Calculated properties

When ordered Mg₀.₅Zn₀.₅Se [R3̄m] (-3.6% biaxial strain in the (10-10) plane, other dimensions held) is calculated with HSE06, the computed energy gap is 1.2 eV.

When Zr3Si4C7 [R3m] is calculated with PBEsol, the hole conductivity effective mass (directional harmonic mean) is 1.521 m₀.

We ran r²SCAN+rVV10 on Cu₂CdSnSSe₃ [Cm] (+3% uniaxial strain along [010], other dimensions held) and found that its strain energy is 6.746 meV per atom and its uniaxial stress (+ tensile, − compressive) is 2.991 GPa.

We ran HSE06 on L12 Ag₃In (+0.5% uniaxial strain along [111]) (remark: doubtful: the k-mesh, or the interpolation on it, may be too coarse) and found that its lowest optical phonon frequency at Γ (imaginary shown as negative) is 90.12 1/cm.

When unstrained Cd2SnO4 (Pbam) is measured, the volume is 12.51 Å³/atom (diffraction). We ran PBEsol on Cd2SnO4 [Pbam] (+1.5% uniaxial strain along [001]) and found that its atomic volume is 13 A^3/atom.

When RbTlSb₂S₄ [C2] is calculated with HSE06 (remark: doubtful: it relaxed to a cell whose proportions differ from the given one's by over 8%), the lowest optical phonon frequency at Γ (imaginary shown as negative) is 13.56 1/cm.

When LaZrCu₂Sb₂ [P3̄m1] is calculated with PBEsol, the heat of formation is -0.6 eV per atom.

When L12 PdCu₃ [Pm3̄m] is calculated with LDA, the average DOS within approximately ±0.2 eV of the Fermi level is 0.374 states/eV per atom and the ⟨vF⟩ is 7.042 10⁵ m/s.

When Zr₄PdAg₃ [P4/mmm] is calculated with PBEsol, the electron-phonon resistivity at 300 K is 26 μΩ cm.

When CuY₃N [Pm3̄m] is calculated with PET-MAD-S 1.6 (machine-learned potential), the heat of formation is -0.8 eV per atom.

We ran r²SCAN+rVV10 on Ge2Bi2S5 [R3m] and found that its heat of formation is -0.3 eV per atom.

In the lab, AgCl (Fm-3m) shows a static permittivity of 11.15 (298 K). We ran r²SCAN+D3(BJ) on rock-salt AgCl [Fm-3m] and found that its εs is 10.

We ran rev-vdW-DF2 on GeSiO4 [I41md] (+1% uniaxial strain along [110]) and found that its computed energy gap is 3.2 eV.

We ran SG4 on TaMoN2 [P321] and found that its atomic volume is 11 A^3/atom.

When KLiSnS₂ [C2/m] (at 3 GPa) is calculated with PET-MAD-S 1.6+D3(BJ) (machine-learned potential) (remark: without LO-TO splitting), the highest optical phonon frequency at Γ is 501 1/cm.

When YScAl₄ [F4̄3m] is calculated with HISS, the average DOS within approximately ±0.2 eV of the Fermi level is 0.462 states/eV per atom, the GH is 71.41 GPa, the VRH-averaged elastic modulus E is 169.8 GPa, the second-order elastic constant C11 is 200.7 GPa, the second-order elastic constant C12 is 36.18 GPa and the second-order elastic constant C44 is 64.96 GPa.